With rev-vdW-DF2, we obtain for Cr1 I1 Sb1 [P$\bar{6}$m2] a net magnetization of 1.03 μB/atom.
With PBEsol, we obtain for C3 Ti4 [R3m] (uniaxial [0001] strain of +1%) a cell volume per atom of 11.4 Å³/atom.
With GW (G₀W₀@PBE), we obtain for Al1 As2 In1 [P3m1] a calculated E$_{g}$ (direct) of 0.995 eV.
Calculations on Ge2 Sc2 Te5 [P$\bar{3}$m1] (uniaxial [0001] strain of +0.75%) with rev-vdW-DF2 yield an average transverse strain of -0.133 %.
Calculations on Sc5AlN6 [Cm] with r2SCAN yield a reciprocal of the direction-averaged inverse hole effective mass of 0.383 m_e.
With RPBE, we obtain for Ag1 Cu2 Ge1 [Pm] (uniaxial [010] strain of -4.5%) an average DOS within approximately ±0.2 eV of the Fermi level of 0.265 states/eV per atom.
With PBEsol, we obtain for manganese monoxide [P4$_{2}$/mmc] (remark: not the ground state; without LO-TO splitting) a highest phonon wavenumber at q = 0 (without LO–TO splitting) of 628 cm^-1. Measurements on MnO (rhombohedrally distorted rock salt, type-II antiferromagnetic, Fm-3m) find a highest zone-centre phonon of 293.6 cm⁻¹ (single crystal, 4.3 K, inelastic neutron scattering).
With optB86b-vdW, we obtain for ZrN [P-6m2] a heat of formation of -1.60 eV per atom. In experiments on ZrN (cubic, Fm-3m), the formation enthalpy is -366 kJ/mol.
Calculations on galena (lead(II) sulfide) [Fm$\bar{3}$m] with PET-MAD-S 1.6 (machine-learned potential) (remark: without LO-TO splitting) yield a highest phonon wavenumber at q = 0 (without LO–TO splitting) of 72 cm^-1. When it is measured, the highest zone-centre phonon is 65 cm⁻¹ (at 300 K).
Calculations on Al2PSb [R3m] with HSE06+D3(BJ) yield a calculated VBM–CBM gap of 1.02 eV.
With PBEsol, we obtain for Ge3 S1 Se2 [P$\bar{3}$m1] a bulk modulus of 68 GPa.
Calculations on Li1 S1 Sc1 Te1 [Pmm2] (under biaxial strain of -2% in the (001) plane) with PBEsol (remark: without LO-TO splitting) yield a highest phonon wavenumber at q = 0 (without LO–TO splitting) of 438 cm^-1.
Calculations on β-silicon nitride (uniaxial ε_[11$\bar{2}$0] = +3%, ε$_{⊥}$ = 0) with PBE (remark: doubtful) yield an elastic strain energy of 11.67 meV atom⁻¹.
Calculations on gallium antimonide [I4mm] (P = 1.5 GPa) with rVV10 yield a bulk modulus of 51 GPa. In the lab, GaSb (zincblende, F-43m) at ambient pressure shows a bulk modulus of 57 GPa.
With PBEsol, we obtain for orthorhombic nickel germanide (uniaxial ε_[100] = +1.6%, ε$_{⊥}$ = 0) a mean nearest-neighbour (NN) spacing of 2.336 Å, a shortest Ge–neighbor distance in the first coordination shell of 2.336 Å and a distance from germanium to the furthest atom in its first coordination sphere of 2.496 Å.
With PBEsol, we obtain for Br3 Ca2 Cl1 [Pm] (uniaxial [001] strain of +2.4%) a cell volume per atom of 30.9 Å³/atom.
Calculations on C1 Ge2 O1 S1 [Cc] (under biaxial strain of -1.5% in the (001) plane) with PBE yield a distance from carbon to the furthest atom in its first coordination sphere of 1.893 Å and an out-of-plane strain normal to (001) of 0.265 %.
With HSE06@PBE, we obtain for Ca1 Ge1 Mg1 [F$\bar{4}$3m] (under biaxial strain of -2% in the (111) plane) a calculated E$_{g}$ (direct) of 1.673 eV.
Calculations on Cu1 Mg1 O4 Zn2 [Pm] with MACE-MPA-0 (machine-learned potential) yield a frequency of the lowest Γ-point optical mode (negative values denote imaginary frequencies) of 84.84 cm^-1.
Calculations on Si8 V1 W3 [P2/m] with LDA yield an average DOS within approximately ±0.4 eV of the Fermi level of 0.244 states/eV per atom.
With rigid-ion Morse (force field), we obtain for Mg1 O2 Zn1 [P$\bar{4}$m2] (under biaxial strain of -1% in the (001) plane) an elastic strain energy of 0.544 meV atom⁻¹ and a mean in-plane normal stress in the tension-positive convention of -0.755 GPa.
With HSE06@PBE, we obtain for a two-dimensional (2D) nanosheet of Se1 Te1 W1 (+1.2% in-plane biaxial strain) an ionization potential of 4.97 eV.
Calculations on layered LiCoO2 [R-3m] with GW (G₀W₀@PBEsol) yield a calculated VBM–CBM gap of 1.85 eV.
Calculations on W2Mo2SeTe7 [P3m1] (-1% biaxial strain in the (0001) plane) with rev-vdW-DF2 yield a length of lattice vector a of 3.469 Å, a length of lattice vector c of 28.07 Å, a calculated density of 8.695 g cm⁻³, a mean nearest-neighbour (NN) spacing of 2.698 Å, a shortest Mo–neighbor distance in the first coordination shell of 2.719 Å and a distance from molybdenum to the furthest atom in its first coordination sphere of 2.721 Å.